SrHI₃O₉ (space group P2₁/c, monoclinic) / vdW-DF3-opt2 / volume: 14.5 A^3/atom
sodium trititanate (space group P2₁/m, monoclinic) / AM05 / volume: 12.1 A^3/atom [lab value: volume 12.16 Å³/atom (diffraction)]
lithium zinc phosphate (space group Cc, monoclinic) / r2SCAN+rVV10 / volume: 11.7 A^3/atom [lab value: volume 12.02 Å³/atom (diffraction)]
rocksalt dysprosium arsenide / PBE0 / volume: 24.4 A^3/atom [lab value: volume 24.14 Å³/atom (diffraction)]